1. monoclinic GeN2OSi in #4, (100) surface plane, 14.4 Å thick film: PBE+D3(BJ) E_vac − E_CBM 3.9 eV
2. orthorhombic Al3CoTaTi in #38: LDA (remark: doubtful: it includes the strain energy of another functional's geometry) formation energy per atom -0.3 eV atom⁻¹
3. delta′-dititanium nitride: PBE (remark: doubtful: it includes the strain energy of another functional's geometry) formation energy per atom -1.3 eV atom⁻¹; vs lab value: Ti2N (P42/mnm): formation enthalpy = -397.4 kJ/mol (handbook value quoted as experimental)
4. orthorhombic Mg6S3SeTe2 in #25, neutral V_{Mg} (site 2 of 6), supercell of 24 atoms: PBEsol+D3(BJ) (remark: doubtful: the moment doesn't fit the electron count, so bands are partly filled on this k-mesh) net spin magnetic moment per cell 0.816 Bohr magnetons, maximum spin magnetic moment on a single atom 0.241 Bohr magnetons